First-principles data

With r²SCAN+rVV10, we obtain for SnSbAs (P3m1, #156) a resistivity × MFP, worst axis of 7.20 ×10⁻¹⁶ Ω m².

Calculations on Ca3Pt2Au (P4/mmm) with r2SCAN meta-GGA yield a reflectivity (450 nm) of 56 %, a reflectivity (550 nm) of 68 %, a reflectivity (633 nm) of 75 % and a reflectivity (650 nm) of 75 %.

Calculations on Fe3NbTi2 (P4/mmm, #123) with r2SCAN meta-GGA yield an average net Bader charge per Ti atom of 1.21 e, an average net Bader charge per Nb atom of 0.77 e and an average net Bader charge per Fe atom of -1.07 e.

Calculations on FeTi3S6 (P-31c) with r2SCAN meta-GGA yield a mean Bader atomic volume of iron of 10.4 Å3, a mean Bader atomic volume of titanium of 9.1 Å3 and a mean Bader atomic volume of sulfur of 23.7 Å3.

Calculations on FeCo2Ni9 (P4/mmm) with r2SCAN meta-GGA yield a computed VBM–CBM gap of 0.0 eV.

With r2SCAN meta-GGA, we obtain for holmium trihydroxide (P63/m, #176) an ab-plane hole mass of 2.3 m_e and a hole mass parallel to the c-axis of 0.65 m_e.

Calculations on ZnGdCsTeSe2 (Cmcm, #63) with r²SCAN+rVV10 yield a density-of-states mass of conduction electrons of 20 m_e, an effective density of states for electrons at T = 300 K of 2.3e+21 cm^-3, a splitting between the lowest CB and the next like-spin CB of 0.00 eV, an effective mass of a hole (m*_h) of 0.53 m_e, a hole density-of-states effective mass of 0.90 m_e and a VB effective density of states at 300 K of 2.1e+19 cm^-3.

With r2SCAN meta-GGA, we obtain for VLaSi3 (P63/mmc, #194) a cell volume per atom of 18 A^3/atom.

With r²SCAN+U+rVV10, we obtain for VO(HPO4)·2H2O (P21/c) an electron band mass of 3.90 m_e.

With r2SCAN meta-GGA, we obtain for YAu (Pnma) an ε″ (interband, 3 eV) of 6.1 and an ε″ (interband, 5 eV) of 5.3.

Calculations on WTa2Te6 (C2/m, #12) with r²SCAN+rVV10 yield an ε″ (interband, 3 eV) of 11 and an ε″ (interband, 5 eV) of 12.

Calculations on BiMgLa2 (P4/mmm, #123) with r²SCAN+rVV10 yield an ω_p of 2.56 eV, a root mean square (RMS) electron velocity on the Fermi surface of 6.06 ×10⁵ m/s, a resistivity–mean free path product (ρλ) of 49.2 ×10⁻¹⁶ Ω m², a lowest plasma frequency ω_p of 2.00 eV, a largest intraband plasma frequency of 3.43 eV and a ρ_0λ along the best axis of 28.0 ×10⁻¹⁶ Ω m².

Calculations on Ca4PNBr2 (P2/m, #10) with r2SCAN meta-GGA yield a cell volume per atom of 24 A^3/atom.

Calculations on TiFe2Ir (P4/mmm) with r2SCAN meta-GGA yield a mean Bader atomic volume of titanium of 9.0 Å3, a mean Bader atomic volume of iron of 12.2 Å3 and a mean Bader atomic volume of iridium of 20.4 Å3.

With HSE06 hybrid DFT, we obtain for Rb2Zn(H2P2O7)2·2H2O (P-1, #2) a computed lowest direct bandgap of 7.12 eV and a bandgap calculated with spin–orbit coupling (SOC) of 7.08 eV.

With r²SCAN+U, we obtain for Sr2Pb2ErCu3O8 (P4/mmm) a cell volume per atom of 14 A^3/atom.

With r2SCAN meta-GGA, we obtain for CrScS3 (R-3, #148) an E_above_hull of 61 meV atom⁻¹, a cohesive energy of 4.84 eV atom⁻¹ and a ρ_calc of 3.36 g/cm^3.

With r2SCAN meta-GGA, we obtain for Pd6Ca5Sr (Immm, #71) an ε″ (interband, 0.5 eV) of 28, an ε″ (interband, 0.75 eV) of 40, an ε″ (interband, 1 eV) of 53, an ε″ (interband, 1.25 eV) of 35, an ε″ (interband, 1.5 eV) of 19 and an ε″ (interband, 2 eV) of 7.8.

With r2SCAN meta-GGA, we obtain for SnFe13La6 (I4/mcm, #140) a density of states at the Fermi level with spin-orbit coupling of 0.78 per eV per atom.

With r2SCAN meta-GGA, we obtain for AlMg (P4/mmm, #123) an Al–Al nearest-neighbor distance of 2.98 Å and a Mg–Mg nearest-neighbor distance of 2.98 Å.

Calculations on Rh6BaSi4 (P-6m2, #187) with r2SCAN meta-GGA yield a barium electric field gradient (V_zz) of 1.50 ×10²¹ V/m², an EFG asymmetry parameter η at the Ba site of 0.00, a Ba quadrupolar coupling constant C_Q (absolute value) of 8.53 MHz and a maximum barium nuclear quadrupole resonance (NQR) frequency of 4.27 MHz.

With r2SCAN meta-GGA, we obtain for CaGa4Al (P6/mmm) a reflectivity (450 nm) of 79 %, a reflectivity (550 nm) of 74 %, a reflectivity (633 nm) of 74 % and a reflectivity (650 nm) of 73 %.

Calculations on IrRuLaP2 (P4/nmm, #129) with r2SCAN meta-GGA yield a mean Bader atomic volume of lanthanum of 19.2 Å3, a mean Bader atomic volume of ruthenium of 17.0 Å3, a mean Bader atomic volume of iridium of 18.9 Å3 and a mean Bader atomic volume of phosphorus of 14.9 Å3.

With r2SCAN meta-GGA, we obtain for CrFeB2 (Amm2) a bulk modulus B of 284 GPa.

With r2SCAN meta-GGA, we obtain for HfTi2Sn (Cmcm) a Hf 5d electron count per atom (filled states) of 3.2, a centre of gravity of the occupied Hf 5d states with respect to the Fermi energy of -1.52 eV, a Ti 3d electron count per atom (filled states) of 2.9, a centre of gravity of the occupied Ti 3d states with respect to the Fermi energy of -1.22 eV, a Sn 5s electron count per atom (filled states) of 1.3 and a centre of gravity of the occupied Sn 5s states with respect to the Fermi energy of -8.20 eV.

With r2SCAN meta-GGA, we obtain for TiSc3C2S2 (P3m1, #156) a mean Bader atomic volume of scandium of 9.7 Å3, a mean Bader atomic volume of titanium of 9.1 Å3, a mean Bader atomic volume of carbon of 16.8 Å3 and a mean Bader atomic volume of sulfur of 22.2 Å3.

Calculations on LiNa2I3 (Immm, #71) with r²SCAN+rVV10 yield an electron band mass of 0.29 m_e.

As measured, NdP5O14 (P21/c) has a density of 3.37 g/cm³ (monoclinic I, from lattice constants). With r2SCAN meta-GGA, we obtain for neodymium ultraphosphate (P21/c, #14) a shear elastic modulus of 37.6 GPa, a modulus of elasticity in tension of 92.5 GPa, a transverse contraction ratio of 0.23, a ρ_calc of 3.35 g/cm^3, a bulk modulus of 54.6 GPa and a universal anisotropy of 0.51.

Measurements on C6H6NBr (P21/m) find a volume of 11.43 Å³/atom (120 K, diffraction). Calculations on C6H6NBr (P21/m) with r²SCAN+rVV10 yield a cell volume per atom of 11 A^3/atom.

With r²SCAN+rVV10 shifted to the HSE06 gap, we obtain for NaFr2As (P63/mmc, #194) a refractive index at 589 nm (E ⊥ c) of 2.58 and a refractive index at 589 nm for light polarized along c of 3.82.

With r2SCAN meta-GGA, we obtain for Ga4La (I4/mmm, #139) a partial DOS of La 5d states at E_F per eV and La atom of 0.40, a partial DOS of La 4f states at E_F per eV and La atom of 0.14, a partial DOS of Ga 4s states at E_F per eV and Ga atom of 0.054 and a partial DOS of Ga 4p states at E_F per eV and Ga atom of 0.17.

Calculations on BiAg3Te4 (Pmn21, #31) with r²SCAN+rVV10 (remark: metallic, and in good metals electrons carry most of the heat) yield a bulk modulus divided by modulus of rigidity of 6.44, a longitudinal acoustic velocity of 2.74 km s⁻¹, a v_t of 0.98 km s⁻¹, a mean sound speed of 1.12 km s⁻¹, a T_D of 103 K and a lower limit of lattice thermal conductivity of 0.25 W m-1 K-1.